First-principles data

Crystal; Space group; System; measured; Functional; Remark; Theoretical energy band gap [eV]
Cd2Pb2S5Sn; R3m; lattice fixed to that of Mg2Pb2SnS5; -; DFT-HSE06; -; 0.88
Mg3S2Se4Zn3; Cm; -; -; DD-RSH-CAM; -; 3.76
Al2Te3 (dialuminum tritelluride); Imm2; -; Al2Te3 (phase not stated): band gap = 2.4 eV; DFT-HSE06; -; 1.77
ordered Sn0.75Ge0.25Se; Cm; under 1 GPa; -; DFT-HSE06; -; 0.83
BeS3Zn2; R3m; -; -; DFT-HSE06; -; 4.10
cubic boron monoarsenide; F-43m; -; band gap = 1.82 eV (cubic (zinc blende), single crystal, 300 K, UV-visible absorption); DSH; -; 1.88
Ir2MoTa; I-4m2; lattice fixed to that of TaFeIr2; -; MS-B86bl; -; 0.00
WOCl3 (tungsten(V) oxytrichloride); Cmcm; -; -; DFT-HSE06; -; 0.00
In3LaPt; I4mm; -; -; DFT-r2SCAN; -; 0.00
InGaPAs; Pmm2; -; -; DFT-r2SCAN; -; 0.72
As2Hf2Se; P-3m1; -; -; HSEsol; doubtful: the gap is so narrow that the bands may be crossed or inverted; 0.13
ordered Ta0.5Nb0.5N; Cmc2_1; -; -; HSEsol; -; 0.00
V2O5; P-1; at 3 GPa; V2O5 (Pmmn) at ambient pressure: optical gap = 2.31 eV (powder, diffuse reflectance); DFT-HSE06; -; 3.36
PtTiNb2S8; P3m1; -; -; HSE12s+SOC; -; 0.00
Ag2CdGeS4; I-4; biaxially strained by +1.5% in the (001) plane; unstrained Ag2CdGeS4 (orthorhombic, Pna2_1, Pna21): band gap = 2.32 eV; SCAN; -; 1.17
Na2InSbI3Br3; P1; -; -; DFT-HSE06; -; 2.01
GaIO6Pb; P312; (0001) biaxial strain, ε∥ = +1%, ε⊥ = 0; -; DD-r2SCANH; -; 3.98
Ti4GaGe; P-6m2; -; -; DFT (LDA); -; 0.00
CNPt2Zr4; P-3m1; -; -; WC; -; 0.00
AgNi2Sn; P6_3/mmc; lattice fixed to that of Ni2InSn; -; HSEsol; -; 0.00
stibnite diantimony trisulfide; Pnma; (001) biaxial strain, ε∥ = +4.5%, ε⊥ = 0; unstrained Sb2S3 (orthorhombic, Pnma): band gap = 1.7 eV (300 K); DFT (LDA); -; 0.87
Cu2SnTi; P4/mmm; lattice fixed to that of TiCu2Ge; -; DFT-HSE06; -; 0.00
Bi2O2Se (bismuth oxyselenide); I4/mmm; -; -; PBE0; -; 1.81
Ga2Si2Sr; P-3m1; -; -; AM05; -; 0.00
ordered TaSe0.75S1.25; P3m1; lattice fixed to that of Pd4Se3S5; -; HSE06+D3(BJ); -; 0.00
Sc3CoNiPt; I4/mmm; -; -; HISS; -; 0.00
CoF6W; R-3; lattice fixed to that of MnWF6; -; DFT (LDA); -; 0.00
BCl2CsO3Zn2; R32; biaxially strained by -1.5% in the (0001) plane; -; evGW@r2SCAN; -; 7.44
RbMg4Sb3; P4/mmm; -; -; HSE03; -; 1.19
SrMg4S5; C2/m; -; -; DFT-HSE06; -; 4.12
MgAuGa; F-43m; -; -; DFT-HSE06; -; 0.00
Ba2LuO6Sb; Fm-3m; -; -; DFT-HSE06; -; 5.41